Simulation summary

We ran rVV10 on CdHg3O4 (Pm) (+2% biaxial strain in the (010) plane) and found that its volume is 16.4 A^3/atom.
When tetragonal BeOsSi (I4mm) is calculated with N12, the volume is 11.2 A^3/atom.
We ran OFR2 on tetragonal WPd3 (I4/mmm) and found that its volume is 14.6 A^3/atom.
We ran r2SCAN+rVV10 on cubic MgZrCo4 (F-43m) and found that its volume is 13.4 A^3/atom.
When 1T-TaS2 (P-3m1) is calculated with LDA+SOC, the volume is 17.9 A^3/atom. Experiment gives TaS2 (Fmm2) a volume of 35.06 Å³/atom (diffraction).
We ran PBEsol on cubic RhCu7 (Fm-3m) and found that its volume is 11.7 A^3/atom.
We ran MACE-MPA-0 (machine-learned potential) on cubic lithium phosphide (Pm-3n) and found that its volume is 13.6 A^3/atom. When Li3P (P63/mmc) is measured, the volume is 14.63 Å³/atom (167 K, diffraction).
We ran PBEsol on orthorhombic ordered Rb0.5K0.5Sr0.75Ca0.25Sb (Fmm2) and found that its volume is 42.5 A^3/atom.
We ran PET-OMat-S (machine-learned potential) on cubic MoFe2Al (Fm-3m) (remark: not the ground state) and found that its volume is 12.5 A^3/atom.
We ran SevenNet-l3i5 (machine-learned potential) on Sc4InSnC2 (P-6m2) and found that its volume is 18.6 A^3/atom.
We ran AM05 on rhombohedral LaCuGa2 (R-3m) and found that its volume is 20.2 A^3/atom.
We ran LDA on hexagonal NbSnS2Se2 (P-6m2) (at 1 GPa) and found that its volume is 20.2 A^3/atom.
We ran r2SCAN on cubic nickel(II) sulfide (Fm-3m) and found that its volume is 13.0 A^3/atom. Experiment gives NiS (R3m) a volume of 14.02 Å³/atom (diffraction).
We ran GFN1-xTB (tight binding) on tetragonal ordered Ga0.8Al0.2P (I-4) and found that its volume is 22.3 A^3/atom.
We ran HSE12 on orthorhombic Ca3YLu2Co6 (Cmmm) and found that its volume is 18.1 A^3/atom.
When tetragonal BaCo2Sn2 (I4/mmm) is calculated with SevenNet-l3i5 (machine-learned potential), the volume is 23.6 A^3/atom.
We ran r2SCAN on zinc selenide (uniaxial [110] strain of +4.5%) and found that its volume is 23.1 A^3/atom. Experiment gives unstrained ZnSe (F-43m) a volume of 22.76 Å³/atom (diffraction).
When anatase HfO2 (I41/amd) (+2% uniaxial strain along [001]) is calculated with PBEsol, the volume is 13.9 A^3/atom. Experimentally, unstrained HfO2 (P21/c) has a volume of 11.53 Å³/atom (diffraction).
When monoclinic LaCuSnS3 (P21/m) is calculated with PET-OMAD-S (machine-learned potential), the volume is 22.4 A^3/atom.
When rhombohedral strontium zirconate (R3c) is calculated with MACE-MPA-0+D3(BJ) (machine-learned potential), the volume is 14.2 A^3/atom. In the lab, SrZrO3 (Pnma) shows a volume of 13.79 Å³/atom (diffraction).
When orthorhombic ordered Sr0.5Ca0.5TiO3 (Imm2) is calculated with PBEsol, the volume is 11.4 A^3/atom.
When rhombohedral ordered Sn0.2Ge0.8 (R3m) is calculated with HSE06, the volume is 25.3 A^3/atom.
We ran AM05 on orthorhombic ordered PtGe0.5Si0.5 (Pmn21) and found that its volume is 15.4 A^3/atom.
We ran r2SCAN on rhombohedral NiCd2Zn3O6 (R3) and found that its volume is 13.1 A^3/atom.
We ran rev-vdW-DF2 on rhombohedral molybdenum disulfide (uniaxial [0001] strain of +1%) and found that its volume is 17.9 A^3/atom. Experimentally, unstrained MoS2 (R3m) has a volume of 17.73 Å³/atom (diffraction).
When orthorhombic CClN (Pmmn) (at 6 GPa) is calculated with PET-OMAD-S+D3(BJ) (machine-learned potential), the volume is 14.0 A^3/atom. In the lab, CClN (Pmmn) at ambient pressure shows a volume of 21.63 Å³/atom (diffraction).
We ran PBEsol on cubic IrAg3 (Pm-3m) and found that its volume is 15.9 A^3/atom.
We ran SOGGA on Ba3Mg2As4 (C2/m) (at 4.5 GPa) and found that its volume is 26.1 A^3/atom.
We ran LDA on orthorhombic ordered Cs0.5Rb0.5Li2Sb (Pmm2) and found that its volume is 28.4 A^3/atom.
When monoclinic MgHfSiO5 (Cc) is calculated with MACE-MPA-0 (machine-learned potential), the volume is 12.6 A^3/atom.
When monoclinic AlSI (C2/m) is calculated with r2SCAN+D3(BJ), the volume is 29.9 A^3/atom.
We ran r2SCAN+rVV10 on trigonal Hf2PtS2Se4 (P3m1) and found that its volume is 23.0 A^3/atom.